| compound | space group | case | functional | remark | result | experimental value |
|---|---|---|---|---|---|---|
| Pt₂AuO₆ | No. 58 | - | r2SCAN | - | net magnetic moment μ 0.00 μ_B/atom | - |
| NbTeS₄ | No. 36 | - | vdW-DF3-opt2 | - | D_calc 4.21 g/cm^3; energy above the convex hull of competing phases 89 meV atom⁻¹; total DOS at the Fermi energy 0.25 per eV per atom | - |
| AgCuO2 | Pmna | temperature: 300 | Boltzmann equation in PET-OMat, on a structure that the potential relaxed and DFT didn't | - | Tr(κL)/3 at 300 K (BTE, ML interatomic potential) 8.54 W/(m K); lattice thermal conductivity (LTC) along the highest-LTC direction, MLFF-based BTE, 300 K 8.96 W/(m K); lattice contribution to the thermal conductivity at 300 K, minimized over direction (Boltzmann equation, ML interatomic potential) 8.13 W/(m K); anisotropy factor κ_lat(max)/κ_lat(min) at T = 300 K from the BTE with MLIP force constants 1.10; direction-averaged LTC in the isotopically pure limit at 300 K (MLP-based phonon BTE) 8.60 W/(m K); mean relative phonon linewidth at 300 K (BTE, machine-learning potential) 2.21 % | - |
| Cs₅SnBi₂P | No. 14 | - | r²SCAN+rVV10 | - | net magnetic moment μ 0.00 μ_B/atom | - |
| Tl₃LaS₃(0001) surface | No. 148 | - | r²SCAN+rVV10 | - | valence band maximum below the vacuum level 4.65 eV | - |
| CdI2-type silicon(IV) sulfide | - | - | r²SCAN+rVV10 | - | V/N 18.3 Å3/atom | SiS2 (I-42d): volume 21.34 Å³/atom (diffraction) |
| CaCoO₃ | No. 62 | - | r2SCAN | - | modulus of elasticity in shear 91 GPa; modulus of elasticity in tension 236 GPa | - |
| MgNiO2 | R-3m | temperature: 300 | r²SCAN+U | without scattering by spins | phonon thermal conductivity κph in the direction where it is highest, from the Boltzmann equation with r2SCAN+U at 300 K 27.38 W/(m K); average lattice thermal conductivity of the isotopically pure crystal at 300 K (BTE, r2SCAN+U) 27.38 W/(m K); a-axis lattice thermal conductivity κ_lat at 300 K (r2SCAN+U, phonon BTE) 27.38 W/(m K); b-axis lattice thermal conductivity κl at T = 300 K from Boltzmann transport theory at the r²SCAN+U level 27.38 W/(m K); lattice thermal conductivity along the c axis at 300 K (BTE, r2SCAN+U) 22.67 W/(m K) | - |
| BGO | No. 220 | - | HSE06 | - | net magnetic moment μ 0.00 μ_B/atom | - |
| CsTeO₃ | No. 107 | - | r2SCAN | - | D_calc 5.44 g/cm^3; cohesive energy Ec 3.62 eV per atom | - |
| monoclinic FeNbO4 | P2/c | (111) surface | r²SCAN+U | - | γ_surf 0.97 J/m^2 | - |
| Tl2SnTe3 | Immm | - | r²SCAN+rVV10 | - | net magnetic moment μ 0.00 μ_B/atom | - |
| NaCuB₃Se | No. 139 | - | r2SCAN | - | V/N 13.3 Å3/atom | - |
| TaW2B | Cmcm | - | r2SCAN | - | modulus of elasticity in shear 188 GPa; modulus of elasticity in tension 470 GPa | - |
| Sc₄Tc₂AlSi | No. 123 | - | r2SCAN | - | enthalpy of formation -0.45 eV per atom | - |
| SrTiPd₂Bi₂ | No. 122 | - | r2SCAN | - | D_calc 8.73 g/cm^3; energy above the convex hull of competing phases 96 meV atom⁻¹; cohesive energy Ec 3.79 eV per atom | - |